## tetragonal TiMoN (space group I-4m2), using the WMoN cell parameters
PBEsol results
calculated band-gap energy: 0.00 eV

## tetragonal ordered Sc0.5Ga0.5N (space group P-4m2)
PBEsol results
hole effective mass mh* harmonically averaged over directions: 1.253 m₀

## α-Si3N4 (space group P31c), -1.5% biaxial strain in the (10-10) plane, other dimensions held
PBEsol results
strain energy per atom: 8.329 meV per atom
mean biaxial stress (tension positive): -8.632 GPa

## rhombohedral AgInSe2 (space group R3m)
PBEsol results
calculated band-gap energy: 0.00 eV
observed: AgInSe2 (I-42d): band gap 1.2 eV (powder, optical band gap)

## zinc-blende CdSe (space group F-43m), under biaxial strain of +2% in the (001) plane
r2SCAN+rVV10 results
hole effective mass mh* harmonically averaged over directions: 0.211 m₀
strain energy per atom: 2.612 meV per atom
mean biaxial stress (tension positive): 0.739 GPa
observed: unstrained CdSe (P63mc): hole mass 0.6 m_e

## rhombohedral ordered Ta0.5Nb0.5C (space group R-3m)
PBEsol results
atomic volume: 11.0 Å3/atom

## tetragonal MnPtAs (space group P42/mmc)
rev-vdW-DF2 results
density of electronic states g(E) within roughly 0.2 eV on either side of the Fermi level: 0.457 states/eV per atom
spin polarization near EF: -11.19 %
max. atomic spin moment ms: 3.914 μ_B

## trigonal TiO2 (space group P3221)
PBEsol results
remark: doubtful: it includes the strain energy of another functional's geometry
ΔE relative to P3121: -0.04 meV per atom